KO₃Br (R3m, no. 160) (-2% biaxial strain parallel to (0001)) was studied in PBEsol+D3 (remark: doubtful: it relaxed to a cell whose proportions differ from the given one's by over 8%), where its electron effective mass m* equals 0.52 mₑ.
Within PBEsol, HfSn₃Se₈ (I-42m, no. 121) (+1.5% biaxial strain parallel to (001)) is found to have a volume per atom of 25 A^3/atom.
Within PBE, PbSrRu2O6 (Imm2) (on the lattice of BaSrRu2O6) is found to have a density of states within about 0.2 eV of the Fermi energy of 0.450 states/eV per atom, an electron spin polarization in an energy window around EF of -45.67 % and a maximum local spin moment of 1.333 μB.
cubic Cd₂SnO₄ was studied in PBE, where its Debye temperature derived from elastic moduli equals 317.2 K.
WReSeTe₃ (Pm, no. 6) was studied in LAK, where its density of states within about 0.4 eV of the Fermi energy equals 0.317 states/eV per atom.
Li₁₂Au₄SO₁₁ (Amm2, no. 38) was studied in r2SCAN (remark: doubtful: it includes the strain energy of another functional's geometry), where its formation energy per atom equals -1.4 eV/atom.
LiYF₄ (R-3m, no. 166) was studied in HSE06@PBE, where its calculated bandgap energy equals 8.9 eV. In experiments on LiYF4 (scheelite, I41/a), the band gap is 10.3 eV (single crystal).
WC (Fm-3m, no. 225) was studied in r2SCAN, where its electronic density of states at the Fermi level N(EF) equals 0.571 states/eV per atom.
rock salt TaC (under uniaxial strain of +3% in the [001] direction) was studied in r2SCAN (remark: without LO-TO splitting), where its top zone-centre optical mode equals 546 cm-1.
ordered Ge₁.₅Si₁.₅N₄ (P-6, no. 174) was studied in PBE, where its volume per atom equals 12 A^3/atom.
Within PBEsol, ordered Sc₀.₇₅In₀.₂₅N (R-3m, no. 166) (under uniaxial strain of +1.6% in the [0001] direction) is found to have a lattice constant a of 3.197 Å, a lattice parameter c of 31.59 Å, a density ρ of 5.445 g cm⁻³, a mean NN distance of 2.254 Å, a min. Sc–1NN distance of 2.234 Å and a longest Sc bond length in the first coordination shell of 2.263 Å.
Within PBE, GaAl₂BP₄ (Pm, no. 6) (+2% biaxial strain parallel to (001)) is found to have a volume per atom of 19 A^3/atom.
Within GFN1-xTB (tight binding), GeSi2 (P-3m1) (-2.4% uniaxial strain along [1-100]) is found to have a strain energy Es of 4.704 meV/atom and a stress along the uniaxial loading direction (positive for tension) of -2.748 GPa.
9R-BaGeO₃ (R-3m, no. 166) was studied in MACE-MPA-0 (machine-learned potential) (remark: without LO-TO splitting), where its top zone-centre optical mode equals 638 cm-1.
Within r2SCAN, D022 TaAl₃ (under uniaxial strain of -1% in the [001] direction) is found to have a density of states within about 0.2 eV of the Fermi energy of 0.136 states/eV per atom.
Within MACE-MPA-0 (machine-learned potential), ordered YGa₀.₅Al₁.₅N₃ (Cm, no. 8) (remark: without LO-TO splitting) is found to have a top zone-centre optical mode of 714 cm-1.
A sheet of MoSe2 (+2.4% uniaxial strain in its plane, at right angles to a shortest lattice vector, other dimensions held) was studied in LDA, where its strain energy Es equals 6.385 meV/atom and its σ2D (uniaxial, tensile positive) equals 2.708 N/m.
ordered Ga₀.₅In₀.₂₅Al₀.₂₅P (P3m1, no. 156) was studied in PBEsol, where its density ρ equals 3.918 g cm⁻³, its mean NN distance equals 2.382 Å, its lattice constant a equals 3.915 Å, its lattice parameter c equals 12.93 Å and its ⟨dNN⟩ (P site, 4-fold coordination) equals 2.408 Å.
2H-SiC (P6₃mc, no. 186) (+3% biaxial strain parallel to (0001)) was studied in PBE, where its (0001) out-of-plane strain equals -0.520 %.
Within HSE06@PBE, Na₂H₈AsPO₁₀ (Pm, no. 6) is found to have a calculated bandgap energy of 6.4 eV.
An atomically thin sheet of CaO was studied in PBE, where its EA equals 1.3 eV.
Within PBE, HfNbSi₂ (Pmc2₁, no. 26) is found to have a density of states within about 0.2 eV of the Fermi energy of 0.472 states/eV per atom.
ordered PtS₀.₅SeTe₀.₅ (P3m1, no. 156) was studied in rev-vdW-DF2 (remark: without LO-TO splitting), where its top zone-centre optical mode equals 249 cm-1.
Na₆Mn₂O₇ (Pc, no. 7) was studied in r2SCAN, where its maximum local spin moment equals 3.400 μB.
Within MACE-MPA-0 (machine-learned potential), beta-Sn3N4 (P63/m) is found to have a lowest optical phonon frequency at Γ (imaginary shown as negative) of -47.48 cm-1.
Within HSE06@PBE, an atomically thin sheet of ordered Sb₂Se₁.₅Te₁.₅ (-1.5% in-plane biaxial strain) is found to have a calculated lowest direct band-gap energy E_dir of 0.872 eV.
Within LAK, SnAl₂ (I4/mmm, no. 139) (in the GaAl₂ lattice) (remark: doubtful) is found to have a ⟨vF⟩ of 13.65 10⁵ m/s.
Within rev-vdW-DF2, ordered Mo₀.₂₅W₀.₇₅Te₂ (Imm2, no. 44) (under uniaxial strain of -1.5% in the [001] direction) is found to have a calculated lowest direct band-gap energy E_dir of 0.938 eV.
ordered In₀.₅Ga₀.₅N (Cm, no. 8) (ε = +1% along [001], all other strain components zero) was studied in SevenNet-l3i5 (machine-learned potential), where its strain energy Es equals 0.999 meV/atom and its stress along the uniaxial loading direction (positive for tension) equals 2.306 GPa.
simple cubic Bi was studied in SevenNet-0 (machine-learned potential), where its volume per atom equals 35 A^3/atom. Experimentally, Bi (R-3m) has a volume of 35.07 Å³/atom (78 K, diffraction).
Within PET-OMAD-S (machine-learned potential), TaTiC₂ (P6₃mc, no. 186) (under an applied pressure of 5 GPa) is found to have a volume per atom of 12 A^3/atom.
InAl3P2As2 (Pmm2) (+3% biaxial strain in the (010) plane, other dimensions held) was studied in PBE0@PBE, where its calculated lowest direct band-gap energy E_dir equals 2.606 eV.